DFT results

When La$_3$GdO$_4$Cl$_4$ [Pmm2, no. 25] is calculated with PBE+U, the volume is 19.4 Å³ per atom.
We ran GW (G0W0 from PBE) on tetragonal PbTiO3 [P4mm] (+2% biaxial strain in the (110) plane, other dimensions held) and found that its computed band gap is 3.55 eV.
We ran WC on Ru$_2$Co$_3$Cu$_5$ [P-6m2, no. 187] (remark: doubtful: it includes the strain energy of another functional's geometry) and found that its energy of formation is 0.13 eV per atom.
When ZnTiAg2 [Fm-3m] is calculated with WC, the computed band gap is 0.00 eV.
When Li$_2$NbBiO$_6$ [R3, no. 146] is calculated with PBEsol, the lattice constant a is 5.340 Å, the lattice constant c is 28.91 Å, the density is 5.746 g/cm³, the mean distance to the nearest neighbour is 1.959 Å, the shortest distance from Nb to its first shell of neighbours is 1.846 Å and the longest distance from Nb to its first shell of neighbours is 1.871 Å.
When SnSiO$_4$ [C2, no. 5] (at 3 GPa) is calculated with PBE, the mean electron mass is 0.59 electron masses.
We ran PW91 on a freestanding sheet of SnBiSbTe$_4$ and found that its ionization potential is 5.12 eV.
We ran PBEsol on a freestanding sheet of MoSSe (strained +2% along both in-plane axes) (remark: without LO-TO splitting) and found that its top optical phonon is 433 cm⁻¹.
When ZrTa$_5$C$_6$ [P-3m1, no. 164] ((0001)-plane biaxial strain: -3%, cell clamped out of plane) is calculated with PBE, the density of states within about 0.4 eV of the Fermi level is 0.288 states/eV per atom, the energy relative to the unstrained cell is 50.73 meV/atom and the mean in-plane stress, positive in tension is -25.10 GPa.
We ran PBE on InScAl$_2$N$_4$ [P3m1, no. 156] (biaxially strained by -1% in the (10-10) plane) and found that its hole mass (harmonic mean over directions) is 0.830 m_e, its energy relative to the unstrained cell is 2.304 meV/atom and its mean in-plane stress, positive in tension is -2.813 GPa.
Experiment gives ZrSiO4 (I41/amd) a band gap of 7.1 eV (estimate from synchrotron-excited luminescence spectra). When zirconium(IV) silicate [I-4m2, no. 119] is calculated with HSE06, the computed band gap is 4.93 eV.
We ran PBEsol on SnSiC2 [P3m1] (on the lattice of PbSiC2) and found that its lowest optical phonon at the zone centre (negative if imaginary) is 85.66 cm⁻¹.
When Si (Fd-3m) is measured, the bulk modulus is 97.9 GPa (diamond anvil XRD). When elemental silicon is calculated with Tersoff (force field), the bulk modulus is 98 GPa.
When WMo$_3$S$_8$ [P-6m2, no. 187] (biaxially strained by -2% in the (0001) plane) is calculated with PET-OMat-S+D3(BJ) (machine-learned potential), the energy relative to the unstrained cell is 12.22 meV/atom and the mean in-plane stress, positive in tension is -5.650 GPa.
When PtS2 [P-3m1] (+1% biaxial strain in the (0001) plane) is calculated with LDA, the lowest optical phonon at the zone centre (negative if imaginary) is 288.7 cm⁻¹.
When W$_3$GeSi$_5$ [Cm, no. 8] (shear strain of +1.5% between the [001] and [010] directions) is calculated with PBE, the mean distance to the nearest neighbour is 2.610 Å, the shortest distance from Si to its first shell of neighbours is 2.600 Å and the longest distance from Si to its first shell of neighbours is 2.707 Å.